Simulation summary

| formula | symmetry | functional | remark | result | lab value |
|---|---|---|---|---|---|
| Aurivillius-phase SrBi2Nb2O9 | No. 36 | BEEF-vdW | - | computed least direct gap 2.81 eV | band gap = 3.43 eV (orthorhombic) |
| tolbachite (CuCl2) | - | BEEF-vdW | - | lattice constant a 7.806 Å; lattice constant b 3.341 Å; lattice constant c 7.287 Å; cell angle β 125.20 degrees | a = 6.904, b = 3.3, c = 6.824 Å (298 K, powder X-ray diffraction, on the paper's own axes) |
| Na7Co2O6 | No. 15 | PBE+U | - | lattice constant a 14.699 Å; lattice constant b 5.826 Å; lattice constant c 10.686 Å; cell angle β 105.19 degrees | - |
| rock salt TiN | No. 225 | LAK | without LO-TO splitting | highest zone-center phonon frequency 523 cm⁻¹ | - |
| NdB6 | No. 221 | SCAN | - | bulk modulus 184 GPa | bulk modulus = 205 GPa (200 K, from elastic constants) |
| Heusler Ru2MnGa | Fm-3m | HSE06+D3 | in its own antiferromagnetic order | net magnetic moment 0.00 μB per atom | - |
| fluorite-type HgF2 | - | optB88-vdW | - | lattice constant a 5.602 Å | a = 5.54 Å (fluorite type) |
| LuPd3 | Pm-3m | PBE0 | - | formation energy -1.06 eV per atom | - |
| L10 NbIr | - | B3LYP | - | formation energy -0.68 eV per atom | - |
| Fe7C3 | No. 62 | AM05 | - | isotropic shear modulus 110 GPa; isotropic Young's modulus 290 GPa; isotropic Poisson's ratio 0.317; elastic constant C11 389 GPa; elastic constant C12 178 GPa; elastic constant C13 191 GPa | - |
| tetragonal CsO2 | - | vdW-DF-cx | - | net magnetic moment 0.33 μB per atom | - |
| iseite (Mn2Mo3O8) | - | DFT-PBE | - | net magnetic moment 0.00 μB per atom | - |